half-Heusler YPtBi, (111) plane strained biaxially by -1.5% by PBEsol → computed energy gap 0.00 eV
ordered Mg0.25Cd0.5Hg0.25S [Cm] by HSE06@PBE → computed energy gap 2.03 eV
Pb2CoZnS4 [P4/mmm] by r²SCAN → computed energy gap 0.00 eV
Ga2AlN3 [P3m1], ordered P3m1 structure with 33% unlike-atom pairs by WC → computed energy gap 2.51 eV [measured: Ga2AlN3 (alloy, P63mc): band gap = 4.09 eV (film, photoluminescence peak)]
ordered Ge0.5Sn0.5O2 [Cmmm] by GW (G0W0@PBE) → computed energy gap 2.64 eV
LiGaSiO4 [C2/m], under 8 GPa pressure by r²SCAN → computed energy gap 4.83 eV
ScN [P63mc], on the lattice of InN by B3LYP → computed energy gap 4.37 eV [measured: unstrained ScN (Fm-3m): band gap = 0.9 eV]
NbSeSCl2, sheet by PBE0@PBE → computed energy gap 3.04 eV
InGaS2 [R3m] by HSE06@PBE → computed energy gap 1.71 eV
TaN [P6_3/mmc], in the unit cell of ZrN by LDA+SOC → computed energy gap 0.00 eV [measured: unstrained TaN (ε, hexagonal, P-62m): band gap = 0 eV (a metal, no gap)]
w-BN, under uniaxial strain of -1% in the [1-100] direction by PBEsol → computed energy gap 5.00 eV [measured: unstrained BN (hexagonal, P63/mmc): band gap = 6.0 eV (direct)]
InAlN2 [Cm], +2.4% biaxial strain in the (100) plane, other dimensions held by optB88-vdW → computed energy gap 1.03 eV [measured: Al0.5In0.5N (alloy, wurtzite, P63mc): optical gap = 2.56 eV (film, sputtered on sapphire, degenerate n-type 10^20-10^21 cm-3, Burstein-Moss shifted)]
Y2GeSnO7 [Cm] by HSE06@PBE → computed energy gap 5.01 eV
PdTaNbS6, 2D form, in-plane strain: +1%, biaxial by AM05 → computed energy gap 0.00 eV
ZrSiC2 [P6_3mc] by HSE06@PBE → computed energy gap 1.31 eV
cubic RbPbBr3 [Pm-3m], at 2 GPa by PBE → computed energy gap 1.43 eV